{"compound": "phosphorus (P)", "space_group": "No. 166", "method": "r²SCAN+D3(BJ)", "volume [Å³/atom]": 25.6, "experiment": "P (Cmce): volume 19.03 Å³/atom (293 K, diffraction)"}
{"compound": "ordered W0.5Mo0.5Pt", "space_group": "No. 139", "method": "DFT (PBEsol)", "phonon-limited resistivity at 300 K [μΩ cm]": 25.3}